{"compound": "CuAu-ordered AlGaN2", "space_group": "P-4m2", "system": "Ge substituting for N, 1 in 16", "method": "PBE", "lattice constant a [Å]": 3.220, "c [Å]": 4.559, "⟨dNN⟩ (dopant site, 4-fold coordination) [Å]": 2.296, "relative change in mean atomic volume [%]": 5.544}
{"compound": "In3GaAs4", "space_group": "P-43m", "system": "Si substituting for Ga, 1 in 4", "method": "PBE", "lattice constant a [Å]": 6.082, "⟨dNN⟩ (dopant site, 4-fold coordination) [Å]": 2.453, "relative change in mean atomic volume [%]": 0.202}
{"compound": "ordered Sn0.5Si0.5C", "space_group": "P63mc, no. 186", "method": "PBE", "lattice constant a [Å]": 3.346, "c [Å]": 11.01, "mass per unit volume [g cm⁻³]": 5.313, "mean distance to the closest neighbouring atom [Å]": 1.963, "shortest nearest-neighbor distance [Å]": 1.862}
{"compound": "ordered Ga0.5Al1.5O3", "space_group": "R3, no. 146", "system": "Cd substituting for Ga, 1 in every 4 substituted", "method": "PBEsol", "lattice constant a [Å]": 4.872, "c [Å]": 13.20, "⟨dNN⟩ (dopant site, 6-fold coordination) [Å]": 2.189, "relative change in mean atomic volume [%]": 2.260}
{"compound": "indium gallium aluminum nitride (InGa2Al3N6)", "space_group": "P3m1, no. 156", "system": "Mg substituting for Al (site 1 of 3), dopant: Mg, 11.1%", "method": "PBEsol", "lattice constant a [Å]": 3.217, "c [Å]": 15.59, "⟨dNN⟩ (dopant site, 4-fold coordination) [Å]": 2.078, "relative change in mean atomic volume [%]": 0.789}
{"compound": "GeSi2N4", "space_group": "Pm, no. 6", "system": "Sn substituting for Si (site 4 of 4), 1 in every 8 substituted", "method": "PBE", "lattice constant a [Å]": 7.931, "cell parameter along the b axis [Å]": 3.029, "c [Å]": 7.890, "⟨dNN⟩ (dopant site, 4-fold coordination) [Å]": 2.000, "relative change in mean atomic volume [%]": 4.179}
{"compound": "hafnium zirconium titanium nitride (HfZrTi2N4)", "space_group": "I-4m2, no. 119", "system": "vanadium substituting for Ti (site 2 of 2), 1 in every 8 substituted", "method": "PBE", "lattice constant a [Å]": 4.432, "c [Å]": 8.832, "⟨dNN⟩ (dopant site, 6-fold coordination) [Å]": 2.200, "relative change in mean atomic volume [%]": -0.232}
{"compound": "Nb-Ru-Co compound Nb2Ru3Co3", "space_group": "P-4m2, no. 115", "method": "PBEsol", "lattice constant a [Å]": 3.741, "c [Å]": 7.408}
{"compound": "Li-Ir compound LiIr3", "space_group": "Imm2, no. 44", "system": "Pd substituting for Ir (next to 8 Ir and 4 Li), dopant: Pd, 16.7%", "method": "PBEsol", "lattice constant a [Å]": 2.668, "cell parameter along the b axis [Å]": 8.691, "c [Å]": 4.655, "⟨dNN⟩ (dopant site, 12-fold coordination) [Å]": 2.669, "relative change in mean atomic volume [%]": 0.160}
{"compound": "Nb2W2Mo", "space_group": "Cm", "method": "r2SCAN", "lattice constant a [Å]": 10.16, "cell parameter along the b axis [Å]": 3.204, "c [Å]": 7.190, "conventional unit-cell parameter β [deg]": 134.9}
{"compound": "VCa3CAs2", "space_group": "P-6m2, no. 187", "system": "Ta substituting for vanadium, 1 in every 4 substituted", "method": "PBEsol", "lattice constant a [Å]": 3.669, "c [Å]": 13.06, "⟨dNN⟩ (dopant site, 3-fold coordination) [Å]": 2.134, "relative change in mean atomic volume [%]": 0.568}
{"compound": "MgNa2SiO4", "space_group": "Pc, no. 7", "method": "r2SCAN", "lattice constant a [Å]": 5.236, "cell parameter along the b axis [Å]": 5.482, "c [Å]": 8.717, "mass per unit volume [g cm⁻³]": 2.690, "mean distance to the closest neighbouring atom [Å]": 1.834, "conventional unit-cell parameter β [deg]": 126.8, "measured": "a = 5.26 Å (diffraction, on the paper's own axes)"}